{"formula": "triclinic MgCdHg₃ZnTe₆", "sg": "P1", "case": "uniaxially strained by +1.2% along [010]", "xc": "PET-OMAD-S (machine-learned potential)", "V/N [Å3/atom]": 33.2}
{"formula": "β-TeO₃", "xc": "GGA-PBE", "V/N [Å3/atom]": 12.7, "expt.": "volume = 11.27 Å³/atom (diffraction)"}